How well do first-principles methods describe Cu2(OH)3Cl (Pnma)?

Formation energy
- calculated, r²SCAN+U: -0.974 eV/atom
- calculated, r²SCAN: -0.917 eV/atom
- expt.: -396.2 kcal/mol for Cu4Cl2(OH)6, or -0.9545 eV/atom (formation enthalpy, atacamite)

Volume
- calculated, r²SCAN: 10.45 Å³/atom
- calculated, r²SCAN+U: 10.47 Å³/atom
- expt.: 10.48 Å³/atom (diffraction)
- expt.: 10.49 Å³/atom (diffraction)

Density
- calculated, r²SCAN: 3.77 g/cm³
- calculated, r²SCAN+U: 3.76 g/cm³
- expt.: 3.76 g/cm³ (atacamite, specific gravity)
- expt.: 3.75 g/cm³ (atacamite)
- expt.: 3.8 g/cm³ (atacamite, specific gravity)